Calculated properties

LaNiGa2 in #63 was studied in r2SCAN, where its density equals 7.09 g/cm³, its energy above competing phases equals 8 meV/atom, its cohesive energy equals 4.23 eV/atom and its states at Fermi level equals 0.76 per eV per atom. Within DD-r2SCANH with spin-orbit coupling, MoSeS in #156 is found to have an excess of the least direct gap over the band gap by DD-r2SCANH of 0.53 eV. Within r2SCAN+rVV10, KNbSe2 in #194 is found to have a volume of 23 Å³/atom. Experiment gives it a volume of 22.34 Å³/atom (diffraction). Within PBEsol, Nd2CuGa3 in #44 is found to have a density of 7.29 g/cm³, an energy above competing phases of 30 meV/atom and a states at Fermi level of 0.84 per eV per atom. The (10-10) surface of VO2F in P3121 was studied in r2SCAN+U (remark: may be polar), where its surface energy equals 0.5 J/m2. LiHgAl3Si3O12 in #2 (pH: 7) was studied in a Pourbaix diagram (r2SCAN, with tabulated energies of ions and oxides), where its driving force to decompose in water at pH 7 and 1.23 V equals 0.10 eV per atom, its share of its atoms other than O and H that dissolve or leave as gas at pH 7 and 1.23 V equals 25 % and its volume of the solids with oxygen that it turns into at pH 7 and 1.23 V, over its own equals 1.0. the NaLiSn2N2(010) surface in #26 was studied in r2SCAN+rVV10, where its ionization potential equals 4.0 eV. Cu2Sc2O5 in #33 was studied in PBEsol, where its calculated band gap equals 0.5 eV. Within r2SCAN+rVV10, HgS8 in #1 (treated as non-magnetic) is found to have a calculated least direct gap of 1.33 eV. Within r2SCAN, TiCoRh2 in P4/mmm is found to have a magnetic moment of 0.6 μB/atom. Within r2SCAN, Y2MgPtW2O12 in P21 is found to have a magnetic moment of 0.0 μB/atom. TlAl15Sn8O32 in #1 was studied in r2SCANh, where its volume equals 14 Å³/atom. Within r2SCAN, the KTbS2(10-14) surface in #166 (remark: 4f levels left out) is found to have an ionization potential of 5.0 eV. the ordered BeSe0.5S0.5(11-20) surface in #156 was studied in r2SCAN, where its ionization potential equals 6.2 eV. Within r2SCAN+rVV10, CsSc3Te5 in #12 is found to have a formation energy of -1.5 eV/atom. Within r2SCAN+rVV10, the AuI(010) surface in #63 is found to have a surface energy of 0.0 J/m2.